Calculated properties

* orthorhombic AlScBa3O6 (Cmmm): rigid-ion Morse (force field) maximum phonon frequency at Γ (simulation cell) 732.8 1/cm, energy relative to the ordered Cmcm structure 1.824 meV/atom
* orthorhombic MgRbCsI4 (Cmcm): GGA-PBEsol maximum phonon frequency at Γ (simulation cell) 228.4 1/cm, energy relative to the ordered I4mm structure 0.453 meV/atom
* trigonal MnYCsCl6 (P-31m): PET-OMat-S (machine-learned potential) maximum phonon frequency at Γ (simulation cell) 292.3 1/cm, energy relative to the ordered P312 structure 72.93 meV/atom
* Y2Zr2BiSb (Cmmm): SevenNet-0 (machine-learned potential) maximum phonon frequency at Γ (simulation cell) 154.9 1/cm, energy relative to the ordered Cmcm structure -3.218 meV/atom
* NiAuCuIn (P4222): PET-OMat-S (machine-learned potential) maximum phonon frequency at Γ (simulation cell) 200.9 1/cm, energy relative to the ordered F-43m structure -0.748 meV/atom
* cubic SbTl3 (Pm-3m): MACE-MPA-0 (machine-learned potential) maximum phonon frequency at Γ (simulation cell) 69.98 1/cm
* monoclinic LiBGeS4 (C2): PET-OMat-S+D3(BJ) (machine-learned potential) maximum phonon frequency at Γ (simulation cell) 752.8 1/cm, E_rel (reference: I-4 ordering, 100% unlike pairs) 143.4 meV/atom
* orthorhombic Sn2AgPdCa (F222), F222 order: SevenNet-l3i5 (machine-learned potential) maximum phonon frequency at Γ (simulation cell) 189.5 1/cm, energy relative to the ordered I-4m2 structure -8.025 meV/atom
* orthorhombic Ag2MgGeSe4 (Aem2): MACE-MPA-0 (machine-learned potential) maximum phonon frequency at Γ (simulation cell) 260.3 1/cm, energy relative to the ordered I-42m structure 65.22 meV/atom
* monoclinic OsRbCsO4 (C2): SevenNet-l3i5 (machine-learned potential) maximum phonon frequency at Γ (simulation cell) 813.3 1/cm, E_rel (reference: I-4 ordering, 100% unlike pairs) 1.067 meV/atom
* RbScGaF7 (Imma): SevenNet-l3i5+D3(BJ) (machine-learned potential) maximum phonon frequency at Γ (simulation cell) 568.2 1/cm, energy relative to the ordered Amm2 structure -10.34 meV/atom
* rhombohedral MnO (R-3m), -3.6% biaxial strain in the (0001) plane: LDA+U maximum phonon frequency at Γ (simulation cell) 525.7 1/cm, maximum site-projected spin moment 4.508 Bohr magnetons, strain-induced change in total energy 27.81 meV/atom, mean in-plane stress (negative in compression) -11.99 GPa [measured: unstrained MnO (R-3m): ordered moment = 4.61 μB (for Mn, 2 K, neutron powder diffraction)]
* orthorhombic ZnMgSe2 (Aem2): GGA-PBEsol (remark: doubtful: it relaxed to a cell whose proportions differ from the given one's by over 8%) maximum phonon frequency at Γ (simulation cell) 300.1 1/cm, energy relative to the ordered I-42d structure 0.131 meV/atom
* In2AlSe4 (P-421m): PET-OMat-S (machine-learned potential) maximum phonon frequency at Γ (simulation cell) 357.3 1/cm, energy relative to the ordered I-42m structure 42.29 meV/atom
* RbMoTeO6 (P-31m): SevenNet-0 (machine-learned potential) maximum phonon frequency at Γ (simulation cell) 598.2 1/cm, energy relative to the ordered P312 structure 51.94 meV/atom
* orthorhombic TiCaF5 (Immm): SevenNet-0 (machine-learned potential) (remark: not the ground state) maximum phonon frequency at Γ (simulation cell) 559.5 1/cm
* rhombohedral Pb2RuCaO6 (R3), R3 order with 43% unlike pairs: MACE-MPA-0 (machine-learned potential) maximum phonon frequency at Γ (simulation cell) 621.4 1/cm, E_rel (reference: R-3 ordering, 57% unlike pairs) 31.23 meV/atom
* monoclinic CmS2 (P21/m), +1.6% uniaxial strain along [001]: r2SCAN meta-GGA maximum phonon frequency at Γ (simulation cell) 299.5 1/cm, maximum site-projected spin moment 6.729 Bohr magnetons, strain-induced change in total energy 2.290 meV/atom, uniaxial stress σ (positive in tension) 2.146 GPa
* monoclinic BiY4Te3 (P2/c): PET-MAD-S 1.6 (machine-learned potential) maximum phonon frequency at Γ (simulation cell) 162.0 1/cm, energy relative to the ordered I4/mmm structure -0.574 meV/atom
* TiNiAl4 (I212121): MEAM (force field) maximum phonon frequency at Γ (simulation cell) 432.0 1/cm, energy relative to the ordered F222 structure -59.95 meV/atom
* trigonal PdCoSrO6 (P-31c): CHGNet 0.3.0 (machine-learned potential) maximum phonon frequency at Γ (simulation cell) 571.4 1/cm, energy relative to the ordered P312 structure 0.020 meV/atom
* monoclinic InZnAuSe3 (Cc), P1 order with 71% unlike pairs: PET-OMAD-S (machine-learned potential) maximum phonon frequency at Γ (simulation cell) 225.1 1/cm, energy relative to the ordered Cm structure -0.084 meV/atom
* cubic SnAuSb (P-43m): PET-MAD-S 1.6 (machine-learned potential) maximum phonon frequency at Γ (simulation cell) 137.4 1/cm, energy relative to the ordered F-43m structure 9.106 meV/atom
* AgAuAl (Amm2): EAM (force field) maximum phonon frequency at Γ (simulation cell) 231.1 1/cm, energy relative to the ordered Fmm2 structure -7.411 meV/atom